cubic intermetallic Co25Ru4 (I-43m), pH: 0 | a Pourbaix diagram (r²SCAN, with tabulated energies of ions and oxides) | Pourbaix decomposition energy at pH 0 and 0.3 V 1.35 eV atom⁻¹ | atomic fraction lost to dissolution or gas evolution at pH 0 and 0.3 V (excluding O and H) 86 % | volume of O-bearing solid corrosion products normalized to the volume of material consumed (pH 0, 0.3 V) 0.0